Calculated properties

1. Na₂TaBiO₆ [R3, rhombohedral], Ge substitutional on Bi (GeBi), site fraction 1/4: HSE06 calculated width of the largest electronic gap close to E_F 2.116 eV, calculated energy gap between occupied and unoccupied states 0.000 eV
2. Zn2InAl3O8 [R-3m]: HSE06 calculated width of the largest electronic gap close to E_F 4.588 eV, calculated energy gap between occupied and unoccupied states 4.588 eV
3. rutile tin(IV) oxide [P4₂/mnm, tetragonal]: GW (G₀W₀@r²SCAN) calculated width of the largest electronic gap close to E_F 2.970 eV, calculated energy gap between occupied and unoccupied states 2.970 eV; vs measured: band gap 3.7 eV (rutile, 0 K)
4. Na₃Fe₃Se₆HO₂₃ [P1, triclinic]: HSE06 calculated width of the largest electronic gap close to E_F 1.826 eV, calculated energy gap between occupied and unoccupied states 0.395 eV, largest single-site spin moment (m_max) 4.167 μB
5. Mg₃CdZn₄S₈ [Cm, monoclinic], neutral Cu interstitial (Cuᵢ), 32 atoms/cell: HSE06 (remark: doubtful) calculated width of the largest electronic gap close to E_F 2.068 eV, net spin magnetisation per cell 0.500 μB, largest single-site spin moment (m_max) 0.094 μB
6. K2RuF2Cl4 [C2/m]: r²SCAN+rVV10 calculated width of the largest electronic gap close to E_F 0.787 eV, calculated energy gap between occupied and unoccupied states 0.787 eV
7. KHTeOF₄ [P2₁, monoclinic], neutral vacant F site (VF) (site 3 of 4), 32 atoms/cell: r²SCAN+D3(BJ) calculated width of the largest electronic gap close to E_F 2.898 eV, calculated energy gap between occupied and unoccupied states 1.475 eV
8. Pb₄Cd₃S₅Te₂ [P1, triclinic]: DD-PBE0 calculated width of the largest electronic gap close to E_F 0.913 eV, calculated energy gap between occupied and unoccupied states 0.913 eV
9. RuSi₄P₄ [P1, triclinic], As substitutional on P (AsP) (site 4 of 4), site fraction 1/24: PBEsol (remark: doubtful: the cell isn't fully relaxed) calculated width of the largest electronic gap close to E_F 1.381 eV, calculated energy gap between occupied and unoccupied states 1.381 eV; vs measured: undoped RuSi4P4 (P1): band gap 1.9 eV (powder, diffuse reflectance)
10. Ba₃InS₄Cl [I4/mcm, tetragonal]: HSE06 calculated width of the largest electronic gap close to E_F 3.808 eV, calculated energy gap between occupied and unoccupied states 3.808 eV
11. K₂TeI₄ [I4/mmm, tetragonal], neutral vacant I site (VI), 28 atoms/cell: sX-LDA calculated width of the largest electronic gap close to E_F 1.116 eV, calculated energy gap between occupied and unoccupied states 1.116 eV, net spin magnetisation per cell 1 μB, largest single-site spin moment (m_max) 0.534 μB
12. C [Fd-3m]: HSE06@PBE calculated width of the largest electronic gap close to E_F 5.322 eV, calculated energy gap between occupied and unoccupied states 5.322 eV; vs measured: band gap 5.47 eV (diamond)